First-principles data

| Crystal | Symmetry | Case | Method | Remark | Result | measured |
|---|---|---|---|---|---|---|
| RuPdSi2 (ruthenium palladium silicide) | Fm-3m | - | r2SCAN | - | density of states within about 0.2 eV of the Fermi level 0.859 states/eV per atom; mean Fermi velocity 4.030 10⁵ m/s; Drude plasma energy (mean over directions) 6.886 eV; resistivity times mean free path, ρλ (mean over directions) 6.702 10⁻¹⁶ Ω m² | - |
| TaNbN2 (tantalum niobium nitride) | Fmmm | - | PBEsol | - | calculated band gap 0.00 eV | - |
| Y2PdAg | Amm2 | - | SOGGA | - | volume 22.4 Å³/atom | - |
| H4SnNI3 | R3 | - | r2SCAN+rVV10 | - | calculated smallest direct gap 1.738 eV | - |
| Sn3SiGe4 | Cm | at 2 GPa | PET-OMAD-S (machine-learned potential) | without LO-TO splitting | top optical phonon 341 cm-1 | - |
| Ba2SrV2O8 | R-3m | - | vdW-DF3-opt2 | - | volume 15.3 Å³/atom | - |
| MoTaSi2P2 | P4mm | - | PBEsol | - | lowest optical phonon at the zone centre (negative if imaginary) 139.7 cm⁻¹ | - |
| α-PbO2 | - | uniaxial strain ∥ [100]: +0.5% | PET-OMAD-S+D3(BJ) (machine-learned potential) | - | volume 13.4 Å³/atom | unstrained PbO2 (Pbcn): volume 13.49 Å³/atom (diffraction) |
| Pt5Au intermetallic | P4/mmm | - | PBEsol | - | phonon-limited resistivity at 300 K 12.3 μΩ cm | - |
| Mn3Si | P63/mmc | - | HSE06 | not the ground state; doubtful | lowest optical phonon at the zone centre (negative if imaginary) 94.62 cm⁻¹ | - |
| Ga6In2Se7S | P3m1 | - | r2SCAN-L | - | hole mass (harmonic mean over directions) 0.336 m_e | - |
| AgCuZnAl intermetallic | P4mm | - | PET-OMat-S (machine-learned potential) | doubtful: it relaxed to a cell whose proportions differ from the given one's by over 8% | lowest optical phonon at the zone centre (negative if imaginary) 80.18 cm⁻¹ | - |
| BiCu2LaO2Se2 | P4mm | - | PBEsol | - | shear modulus (Hill average) 33.27 GPa; Young's modulus (Hill average) 88.35 GPa; elastic constant C11 164.0 GPa; elastic constant C12 57.18 GPa; elastic constant C13 61.73 GPa | - |
| MgYGaGe2 (magnesium yttrium gallium germanide) | P3m1 | - | HSE06 | - | energy of formation -0.53 eV/atom | - |
| NbTi2Ge2Si4 | C222 | - | optPBE-vdW | - | density of states within about 0.2 eV of the Fermi level 0.334 states/eV per atom | - |
| BeHgZnTe3 (beryllium mercury zinc telluride) | Imm2 | - | r2SCAN | - | mean electron mass 0.11 m_e | - |
| NbW2C (niobium tungsten carbide) | Cmcm | - | HSE12s | - | density of states within about 0.2 eV of the Fermi level 0.469 states/eV per atom | - |
| BaMgO2 | P4/nmm | - | r2SCAN | - | energy of formation -2.89 eV/atom | - |
| Ti3RuRh2 intermetallic | P4/mmm | - | HSE06 | - | bulk modulus 222 GPa | - |
| LaIrGaN (lanthanum iridium gallium nitride) | P4/nmm | - | HSE06 | - | calculated band gap 0.00 eV | - |
| TiSnTe4 | P3m1 | +0.75% biaxial strain in the (0001) plane | r2SCAN+rVV10 | without LO-TO splitting | top optical phonon 232 cm-1 | - |
| Pb3CdTe4 (lead cadmium telluride) | Pmmm | - | PBEsol | - | energy of formation -0.33 eV/atom | - |
| In2CoNiSb2 (indium cobalt nickel antimonide) | R3m | +0.5% equibiaxial strain in (10-10) | r2SCAN | - | density of states within about 0.2 eV of the Fermi level 0.305 states/eV per atom; energy relative to the unstrained cell 0.481 meV/atom; mean in-plane stress, positive in tension 0.784 GPa | - |
| K2BaTa2O7 (potassium barium tantalum oxide) | I4/mmm | - | SCAN+rVV10 | - | energy of formation -3.06 eV/atom | - |
| CaRuO4 (calcium ruthenium oxide) | I41/a | - | mTASK | - | mean electron mass 2.90 m_e | - |
| BaLaZn4 intermetallic | P6/mmm | - | MACE-MPA-0 (machine-learned potential) | - | shear modulus (Hill average) 19.47 GPa; Young's modulus (Hill average) 49.81 GPa; elastic constant C11 73.86 GPa; elastic constant C12 26.22 GPa; elastic constant C13 25.24 GPa; elastic constant C33 46.11 GPa | - |
| HfNbZnIn intermetallic | P4mm | - | PBEsol | - | elastic constant C13 91.99 GPa; elastic constant C33 194.5 GPa; elastic constant C44 93.82 GPa; Poisson's ratio (Hill average) 0.302; longitudinal speed of sound in a polycrystal 4.500 km/s; transverse speed of sound in a polycrystal 2.398 km/s | - |
| Ba2AlTaO6 (barium aluminum tantalum oxide) | Fm-3m | at 4 GPa | r2SCAN+D3(BJ)-ATM | - | lowest optical phonon at the zone centre (negative if imaginary) 147.1 cm⁻¹; mean electronic relative permittivity 4.330; long-wavelength refractive index (mean over directions) 2.081; birefringence (extraordinary less ordinary index) 0.000 | - |
| ScGaAl2N4 (scandium gallium aluminum nitride) | P3m1 | - | PBEsol | - | static permittivity 10.7 | - |
| Ta3HfCN3 | Amm2 | - | SevenNet-l3i5 (machine-learned potential) | - | bulk modulus 315 GPa | - |
| Ti6LiZn2Sn3 intermetallic | C2/m | - | PET-OMat-S (machine-learned potential) | - | volume 17.4 Å³/atom | - |
| YZnNiPb2 intermetallic | I-4m2 | - | PBEsol | - | volume 21.7 Å³/atom | - |